Calculated properties

Formula & Symmetry & Case & Theory & Remark & Result & observed \\
\hline
cubic ZnAgBe$_4$ & #216 & - & PW91 & - & electronic density of states near the Fermi level (within about 0.2 eV) 0.149 states/eV per atom & - \\
YTe$_2$I$_2$ & - & free-standing 2D crystal & DFT-r2SCAN & - & computed minimum vertical band gap 1.380 eV & - \\
tetragonal NbSrO$_2$S & #123 & - & DFT (LDA) & - & atomic volume 15.6 Å³/atom & - \\
tetragonal NiMnCl$_4$ & #125 & - & DFT-PBEsol & - & formation energy from the elements -0.62 eV/atom & - \\
tetragonal NbZrPb$_2$O$_6$ & #99 & - & DFT-PBEsol & - & theoretical density 8.259 g/cc; ⟨d$_{NN}$⟩ 2.086 Å; a 5.774 Å; c-axis length 4.188 Å; minimum pair distance r$_{min}$ around Pb sites 2.552 Å & - \\
hexagonal Zr$_3$C$_2$ & #194 & under 2 GPa & DFT-PBE & - & electronic density of states near the Fermi level (within about 0.2 eV) 0.216 states/eV per atom & - \\
trigonal Mo$_3$ZrN$_4$ & #164 & under 9 GPa & revTPSS & - & electronic density of states near the Fermi level (within about 0.2 eV) 0.369 states/eV per atom & - \\
3R-NbS$_2$ & - & - & LDA (VWN) & - & computed E$_g$ 0.00 eV & NbS2 (P63/mmc): band gap 0 eV (a metal, no gap) \\
tetragonal SnZrPb$_2$O$_6$ & #123 & - & rSCAN & - & computed minimum vertical band gap 2.906 eV & - \\
Y3LuO6 & R3 & +3.6% biaxial strain in the (0001) plane & HSE06@PBE & - & computed minimum vertical band gap 5.494 eV & - \\
monoclinic Sc$_2$GeHfO$_7$ & #8 & biaxially strained by +1% in the (001) plane & DFT-PBE & - & electron band mass 1.66 m0 & - \\
Al2PAs & R3m & at 3 GPa & WC & - & computed E$_g$ 1.18 eV & - \\
AlH3 & R-3c & -0.75% biaxial strain in the (10-10) plane & DFT-PBE & - & strain-induced change in total energy 0.331 meV atom⁻¹; mean in-plane stress σ$_∥$ (positive = tensile) -0.829 GPa & - \\
trigonal GaIn$_3$Te$_2$S$_2$ & #156 & - & DFT-r2SCAN & - & computed E$_g$ 0.87 eV & - \\
GeS & - & free-standing 2D crystal & WC & - & electron affinity χ 3.32 eV & - \\
monoclinic CdZnSSe & #6 & [010] axis strained by +2%, remaining dimensions unchanged & DFT-PBEsol & - & reciprocal of the direction-averaged inverse hole effective mass 0.228 m0 & - \\
ZrGeO4 & I41/a & +1.5% uniaxial strain along [001] & rigid-ion Morse (force field) & - & strain-induced change in total energy 2.339 meV atom⁻¹; applied uniaxial stress (σ > 0 for tension) 4.590 GPa & - \\
trigonal InSc$_2$N$_3$ & #164 & - & MACE-MPA-0 (machine-learned potential) & - & formation energy from the elements -1.19 eV/atom & - \\
cubic InNa & #221 & - & DFT-PBEsol & doubtful: it includes the strain energy of another functional's geometry & total-energy difference E − E_C2/m 30.08 meV atom⁻¹ & - \\
hexagonal Pt$_5$Ba & #191 & under biaxial strain of -1.5% in the (0001) plane, other dimensions fixed & LAK & - & computed E$_g$ 0.00 eV & - \\
monoclinic ordered WS$_{1.25}$Se$_{0.75}$ & #6 & Pm ordering, 46% unlike pairs & PET-OMAD-S+D3(BJ) (machine-learned potential) & - & formation energy from the elements -0.85 eV/atom & - \\
orthorhombic GeAl & #65 & - & DFT-PBE & doubtful: it includes the strain energy of another functional's geometry & formation energy from the elements 0.19 eV/atom & - \\
Ta3AlC2 & P63/mmc & +2.4% biaxial strain in the (10-10) plane & PET-OMat-S (machine-learned potential) & - & atomic volume 13.9 Å³/atom & unstrained Ta3AlC2 (P63/mmc): volume 13.32 Å³/atom (293 K, diffraction) \\
orthorhombic AlGa$_2$Sb$_3$ & #44 & biaxially strained by +3.6% in the (001) plane & DFT-PBE & - & a 4.564 Å; cell parameter along the b axis 13.67 Å; c-axis length 6.011 Å; theoretical density 4.708 g/cc; ⟨d$_{NN}$⟩ 2.728 Å; minimum first-shell distance around Ga 2.727 Å & - \\